Calculated properties

formula, symmetry, case, experiment, theory, remark, result
Cd3SiGe2N6, C2/m, with the lattice vectors of Zn3SiGe2N6, -, revTPSS, doubtful, hole mass (harmonic mean over directions) 0.579 m_e
monoclinic indium monoselenide, -, +0.75% [010] uniaxial strain, "unstrained InSe (rhombohedral, R3m): band gap = 1.32 eV (indirect)", DFT-r2SCAN, -, theoretical band gap 0.87 eV
PdCrO2, C2/m, -1.5% (001) biaxial strain, "unstrained PdCrO2 (delafossite, R-3m): ordered moment = 2.2 μB (single crystal, for Cr, 2 K, single-crystal neutron diffraction)", DFT-PBE, -, "density of states within about 0.4 eV of the Fermi level 0.334 states/eV per atom; largest spin moment on one atom 2.592 μB; energy relative to the unstrained cell 4.390 meV/atom; mean in-plane stress, positive in tension -3.931 GPa"
Hf2Nb2CN3, I4/mmm, P = 10 GPa, -, DFT-PBEsol, -, volume 10.8 Å³/atom
SnSSe, -, two-dimensional (2D) nanosheet, -, HSEsol, -, theoretical smallest direct gap 1.264 eV
L10 NiFe, P4/mmm, +0.5% biaxial strain in the (001) plane, -, DFT-PBE, without LO-TO splitting, highest zone-center phonon frequency 289 cm-1
Sn2HfGeSi2N8, Cm, -0.8% [001] uniaxial strain, -, DFT-PBEsol, -, theoretical band gap 1.09 eV
AgCuCl2, R3m, -, -, DFT-PBE, -, volume 23.1 Å³/atom